DFT results

| Compound | Space group | Case | experiment | Method | Remark | Result |
|---|---|---|---|---|---|---|
| beta-elemental tin | - | -2.4% uniaxial strain along [100] | unstrained Sn (I41/amd): volume = 27.06 Å³/atom (298 K, diffraction) | GFN1-xTB (tight binding) | doubtful | cell volume per atom 23.0 A^3/atom |
| Lu2Sc2N2O3 | Cm | - | - | SevenNet-l3i5 (machine-learned potential) | - | S-wave velocity of the polycrystalline material 2.691 km/s; elastic Debye temperature θD 374.9 K |
| HSbS2 | C2/m | +2.4% biaxial strain in the (010) plane | - | LDA | - | energy relative to the unstrained structure 2.958 meV/atom; average in-plane stress (σxx + σyy)/2 (tensile > 0) 1.066 GPa |
| Ca2CdAs2 | Cmc2_1 | - | - | SevenNet-0 (machine-learned potential) | - | E_form -0.95 eV per atom |
| La2CCl2 | P-3m1 | - | - | rVV10 | - | C13 18.84 GPa; C33 38.10 GPa; C44 12.48 GPa; VRH Poisson's ratio 0.284 |
| Ga2Sc2AlN5 | R3m | at 6 GPa | - | r²SCAN | - | dilatation ΔV/V -2.425 % |
| GaWO4F | P4/nmm | - | - | HSE06 | - | calculated bandgap 5.15 eV |
| V4In3 | P6/mmm | on the lattice of Ti4In3 | - | PBEsol | doubtful | electron spin polarization in an energy window around EF 28.14 %; largest on-site spin moment 1.480 Bohr magnetons |
| Sn2Ge2Se3Te | Pm | +3% uniaxial strain along [010] | - | TASK | - | calculated bandgap 1.13 eV |
| Ru2Co2Ni | P2/m | - | - | r²SCAN | - | min. Co–1NN distance 2.437 angstrom; maximum first-shell Co–neighbour separation r_max 2.638 angstrom |
| Sr2YSbO6 | C2/m | on the lattice of Sr2ScSbO6 | - | DD-RSH-CAM+SOC | - | calculated bandgap 8.22 eV |
| Rb3BiSe4 | I-43m | - | - | HSE06 | - | cell volume per atom 37.7 A^3/atom |
| tungsten diarsenide (WAs2) | C2/m | - | - | HSE06 | without LO-TO splitting | highest phonon wavenumber at q = 0 (without LO–TO splitting) 320 cm^-1 |
| Li3Ga | Fm-3m | - | - | WC | - | cell volume per atom 16.0 A^3/atom |
| NiCu2 | I4/mmm | - | - | HSE06 | - | calculated bandgap 0.00 eV |
| Ni4LiSb | C2/m | - | - | r²SCAN | - | cell volume per atom 12.0 A^3/atom |
| Sr2H4Se3S | Cm | - | - | PET-MAD-S 1.6+D3(BJ) (machine-learned potential) | - | G_VRH 7.48 GPa; Young's modulus (Voigt–Reuss–Hill average) 19.48 GPa; largest normal-mode wavenumber at the simulation cell's Brillouin-zone center 2717 cm^-1; excess enthalpy over a mechanical mixture of P-3m1 SrH2S2 and P-3m1 SrH2Se2 1.464 meV/atom; VRH Poisson's ratio 0.303 |
| Sn3MgO4 | Amm2 | - | - | MACE-MPA-0 (machine-learned potential) | doubtful: it includes the strain energy of another functional's geometry | E_form -1.64 eV per atom |
| BaTiAs2 | P6_3/mmc | - | - | SevenNet-0 (machine-learned potential) | - | lowest q = 0 optical phonon frequency ν_opt (minus sign if imaginary) 51.37 cm^-1 |
| C3S (Ca3SiO5) | P-43m | - | Ca3SiO5 (Cm): volume = 13.36 Å³/atom (diffraction) | r²SCAN | - | cell volume per atom 13.6 A^3/atom |
| Cd2ZnO3 | Cc | at 10 GPa | - | PET-MAD-S 1.6+D3(BJ) (machine-learned potential) | - | cell volume per atom 11.2 A^3/atom |
| SrCa2Sb2 | P-3m1 | - | - | PBEsol | - | static dielectric constant κ 14.3 |
| ZrV4W | F-43m | - | - | HSE06 | - | calculated bandgap 0.00 eV |
| BaScAgSe3 | Cmcm | - | - | PBEsol | - | E_form -1.46 eV per atom |
| magnesium germanium nitride (MgGeN2) | P3m1 | - | - | LDA | - | G_VRH 75.73 GPa; Young's modulus (Voigt–Reuss–Hill average) 194.1 GPa; C11 269.2 GPa; C12 104.1 GPa; C13 73.13 GPa |
| NaPtAgGe2 | I-4m2 | - | - | PBEsol+SOC | - | D(E) averaged from about 0.2 eV below to about 0.2 eV above EF 0.393 states/eV per atom |
| monoclinic indium digermanate | - | - | volume = 12.73 Å³/atom (300 K, diffraction) | r2SCAN+D3(BJ) | - | cell volume per atom 12.9 A^3/atom |
| Ta4Nb2C3 | P3m1 | - | - | PBEsol | - | bulk elastic modulus 260 GPa |
| LaRuIn5 | P4/mmm | - | - | PBEsol+DMFT | - | largest screened d-shell local moment in the paramagnetic phase 0.104 Bohr magnetons; largest instantaneous d-shell magnetic moment 1.456 Bohr magnetons; quasiparticle mass enhancement 1.084 |
| Sc2Pt2Ni2ZnIn | P-4m2 | - | - | HISS | doubtful: the cell and its end members may not have kept one structure | excess enthalpy over a mechanical mixture of I-4m2 ScPtNiZn and I-4m2 ScPtNiIn 28.92 meV/atom |
| CrB-type nickel monoboride | - | +1.5% shear strain between [010] and [100] | unstrained NiB (Cmcm): band gap = 0 eV (metallic, no gap) | SCAN | - | calculated bandgap 0.00 eV |
| Sr2Au2ZnSi5 | Amm2 | +1% uniaxial strain along [100], other dimensions held | - | HSE06 | - | calculated bandgap 0.00 eV |